Calculated properties

BEEF-vdW run on SrPd2In [R-3m], neutral interstitial Sr, 32-atom cell finished: DOS within ~0.4 eV of EF = 0.479 states/eV per atom
HSE06 hybrid DFT run on WMnFeAl [F-43m] finished: DOS within ~0.4 eV of EF = 0.086 states/eV per atom
GAM run on In4Ga3As2Sb5 [P1], neutral In on the As site (next to 4 Ga and 2 In), 28-atom cell finished: DOS within ~0.4 eV of EF = 0.471 states/eV per atom
WC run on V6AlSn [Pm-3] finished: DOS within ~0.4 eV of EF = 1.427 states/eV per atom
r2SCAN+rVV10 run on D03 Fe3Ge finished: DOS within ~0.4 eV of EF = 0.774 states/eV per atom, electron spin polarization in an energy window around EF = -49.39 %, maximum local spin moment = 2.688 μB [observed: Fe3Ge (Pm-3m): ordered moment 2.2 μB (for Fe, magnetization and Mossbauer spectroscopy)]
r2SCAN meta-GGA run on SrIr2B2 [Fddd] finished: DOS within ~0.4 eV of EF = 0.174 states/eV per atom
optB88-vdW run on HfZr2Rh2NiAl3 [Cm], neutral Hf on the Rh site, 27-atom cell finished: DOS within ~0.4 eV of EF = 0.556 states/eV per atom
optPBE-vdW run on Ti6CSb2 [P-62m], neutral N interstitial defect, 27-atom cell finished: DOS within ~0.4 eV of EF = 0.797 states/eV per atom
DFT-LDA run on NaAlSi [P4/nmm], neutral Si on the Al site, 24-atom cell finished: DOS within ~0.4 eV of EF = 0.172 states/eV per atom
r2SCAN meta-GGA run on TiPt6Sn [P4/mmm], In-on-Sn substitution, 1 in 4 finished: DOS within ~0.4 eV of EF = 0.395 states/eV per atom
BLYP run on Sc6PTe3Se2 [C2/m] finished: DOS within ~0.4 eV of EF = 0.506 states/eV per atom
HISS run on Sc5SiTe5 [C2/m] finished: DOS within ~0.4 eV of EF = 0.237 states/eV per atom
DFT (PBEsol) run on Hf3RhCoCuAl3 [P-6], neutral Al on the Hf site, 27-atom cell finished: DOS within ~0.4 eV of EF = 0.454 states/eV per atom
HSE06 hybrid DFT run on Ti3Ir2Pd [P4/mmm] finished: DOS within ~0.4 eV of EF = 0.797 states/eV per atom
HSEsol run on Y5ZrSb6 [C2/m] finished: DOS within ~0.4 eV of EF = 0.217 states/eV per atom
rev-vdW-DF2 run on YTaAl [P4/nmm], neutral Ta on the Al site, 24-atom cell finished: DOS within ~0.4 eV of EF = 0.951 states/eV per atom
WC run on RuCu2Al3 [P4/mmm], neutral Al vacancy (8-fold site), 24-atom cell (remark: doubtful) finished: DOS within ~0.4 eV of EF = 0.289 states/eV per atom
r2SCAN+SOC run on YSc2InN [P2/m] finished: DOS within ~0.4 eV of EF = 0.472 states/eV per atom
r2SCAN meta-GGA run on LaRhSn3 [I4mm], neutral B interstitial, 25-atom cell finished: DOS within ~0.4 eV of EF = 0.378 states/eV per atom
HSE06 hybrid DFT run on ScRuFe2C [P4/mmm], neutral Ru on the Fe site, 30-atom cell finished: DOS within ~0.4 eV of EF = 0.342 states/eV per atom, electron spin polarization in an energy window around EF = -9.59 %, total spin magnetic moment of the cell = 22.96 μB, maximum local spin moment = 2.687 μB
r2SCAN meta-GGA run on InGa3N3As [Cm], P-on-N substitution (next to 3 Ga and 1 In), 1 in 12 finished: DOS within ~0.4 eV of EF = 0.063 states/eV per atom
GFN1-xTB (tight binding) run on corundum-type titanium(III) oxide [R-3c], Cd-on-Ti substitution, 1 in 16 finished: DOS within ~0.4 eV of EF = 1.456 states/eV per atom
HSEsol run on VWRu6 [P-6m2], neutral W on the Ru site (site 2 of 2), 24-atom cell finished: DOS within ~0.4 eV of EF = 0.757 states/eV per atom
HSE12s run on W4Mo2C3 [Cm], neutral C vacancy (site 1 of 2), 27-atom cell finished: DOS within ~0.4 eV of EF = 0.426 states/eV per atom
r2SCAN+rVV10 run on ordered Zr3NiSi2.5Ge0.5 [P1], far pair finished: DOS within ~0.4 eV of EF = 0.459 states/eV per atom
r2SCAN+D3(BJ)+SOC run on Nb5Al [C2/m], Sn-on-Al substitution, 1 in 4 finished: DOS within ~0.4 eV of EF = 0.846 states/eV per atom
mBEEF run on Ba5InAl5 [P-6m2] finished: DOS within ~0.4 eV of EF = 0.621 states/eV per atom
BLYP run on ordered Hf0.5Ti0.5NiSi [Amm2] finished: DOS within ~0.4 eV of EF = 0.667 states/eV per atom
r2SCAN meta-GGA run on Rh2ZnSn4 [R-3m], Ag substituting for Zn, 1 in 4 finished: DOS within ~0.4 eV of EF = 0.394 states/eV per atom
DFT-LDA run on Li2CuAs [P-3m1], Na substituting for Li, 1 in 36 finished: DOS within ~0.4 eV of EF = 0.065 states/eV per atom
HSEsol run on Sr3Nb4O12 [Im-3], neutral Nb vacancy, 38-atom cell finished: DOS within ~0.4 eV of EF = 0.179 states/eV per atom
DFT-LDA run on Ag14GaGe [Amm2], neutral Ag vacancy (site 7 of 7), 32-atom cell finished: DOS within ~0.4 eV of EF = 0.296 states/eV per atom